Simulation summary

SrCaCdF6 (space group P-3m1)
functional: r²SCAN
V/N: 14 Å3/atom

Mg7Be15In2Te24 (space group P1)
functional: HSEsol
V/N: 26 Å3/atom

Lu2Ni2I (space group P63/mmc)
functional: r²SCAN
V/N: 22 Å3/atom

tantalum nitride (TaN) (space group P63/mmc)
functional: r²SCAN
V/N: 11 Å3/atom
expt.: TaN (P6/mmm): volume 11.28 Å³/atom (diffraction)

ThTaN3 (space group Pnma)
functional: r²SCAN
V/N: 13 Å3/atom

NaTiSiSb (space group P4/nmm)
functional: r2SCAN+rVV10
V/N: 22 Å3/atom

TaNbAl2 (space group I4/mmm)
functional: r²SCAN
V/N: 17 Å3/atom

Re3Co (space group Pmmn)
functional: r²SCAN
V/N: 14 Å3/atom

BaRhSi (space group P4/nmm)
functional: r²SCAN
V/N: 28 Å3/atom

LaNd2O4 (space group R-3m)
functional: r²SCAN
V/N: 16 Å3/atom

Ti13Si4B22 (space group Pmmm)
functional: GGA-PBEsol
V/N: 9 Å3/atom

magnesium thioaluminate (MgAl2S4) (space group R-3m)
functional: rev-vdW-DF2
V/N: 21 Å3/atom
expt.: MgAl2S4 (Pnma): volume 19.10 Å³/atom (diffraction)

CuV2O5 (space group P-1)
functional: r2SCAN+U
V/N: 11 Å3/atom

La6Nd2O10NF (space group P2/m), no spin
functional: r²SCAN
V/N: 16 Å3/atom

Mg25Te2S23 (space group Immm)
functional: r²SCAN
V/N: 18 Å3/atom

La4PbSnNF (space group Pmn21)
functional: r²SCAN
V/N: 29 Å3/atom

SnSbTeSI (space group R-3m)
functional: r2SCAN+rVV10
V/N: 31 Å3/atom

Cs2NiPt3Ge4 (space group P1)
functional: r²SCAN
V/N: 23 Å3/atom

cubic yttrium oxide (space group Ia-3)
functional: r2SCAN+U
V/N: 15 Å3/atom
expt.: volume 15.07 Å³/atom (298 K, diffraction)

Ba2MgH2O2 (space group I4/mmm)
functional: HSE
V/N: 15 Å3/atom

ZnGeP2 (space group R3m)
functional: r2SCAN+rVV10
V/N: 20 Å3/atom
expt.: ZnGeP2 (I-42d): volume 20.05 Å³/atom (diffraction)

CoSbO4 (space group I41md)
functional: r2SCAN+U
V/N: 11 Å3/atom

Co2Ni3Be4Si2 (space group Immm)
functional: r²SCAN
V/N: 10 Å3/atom

La2GaOBrF (space group Cmcm)
functional: r2SCAN+rVV10
V/N: 21 Å3/atom

HfTi2Nb2C4As (space group P63/mmc)
functional: GGA-PBEsol
V/N: 12 Å3/atom

Sr2ScNbO6 (space group P21/c)
functional: HSE
V/N: 13 Å3/atom

Zr3B2N2 (space group P63/mmc)
functional: r²SCAN
V/N: 11 Å3/atom

Co2TeO6 (space group P42/mnm)
functional: r²SCAN
V/N: 10 Å3/atom

Ag3ScSb2S6 (space group R-3)
functional: HSEsol
V/N: 25 Å3/atom

BaLaBiBeS5 (space group P212121)
functional: r2SCAN+rVV10
V/N: 23 Å3/atom

LaWSbO6 (space group P212121)
functional: GGA-PBEsol
V/N: 15 Å3/atom

GeNbSe (space group C2/m)
functional: r2SCAN+rVV10
V/N: 18 Å3/atom